DFT results

When Tl3InZr2O10 (P21/m) is calculated with HSE06 hybrid DFT, the calculated direct band gap is 1.88 eV and the calculated electronic band gap Eg with SOC included is 1.88 eV.
We ran HSE06 hybrid DFT on Ag2SnTe2Se (Cmc21, No. 36) and found that its calculated direct band gap is 0.53 eV and its calculated electronic band gap Eg with SOC included is 0.36 eV.
When Sm6ReO12 (R-3) is calculated with HSE06 hybrid DFT (remark: 4f levels left out), the calculated direct band gap is 1.65 eV.
When BaAg2GeS4 (I-42m, No. 121) is calculated with HSE06 hybrid DFT, the calculated direct band gap is 2.17 eV.
When LaLuO3 (Pnma) is calculated with HSE06 hybrid DFT, the calculated direct band gap is 6.34 eV and the calculated electronic band gap Eg with SOC included is 6.31 eV. In the lab, it shows an optical gap of 5.6 eV (at an unstated temperature, on a single crystal) and an optical gap of 5.6 eV (perovskite).
We ran HSE06 hybrid DFT on wurtzite MgTe (P63mc) and found that its calculated direct band gap is 3.36 eV and its calculated electronic band gap Eg with SOC included is 3.08 eV. In experiments on it, the band gap is 3.49 eV (β, wurtzite, direct).
When Rb2SnO3 (Cmcm, No. 63) is calculated with HSE06 hybrid DFT, the calculated direct band gap is 3.94 eV, the calculated electronic band gap Eg with SOC included is 3.94 eV, the volumetric mass density is 4.84 g/cc and the energy relative to competing phases is -39 meV atom⁻¹.
We ran r2SCAN meta-GGA on CsTlSr2TiNb2O10 (Cc, No. 9) and found that its calculated direct band gap is 2.59 eV.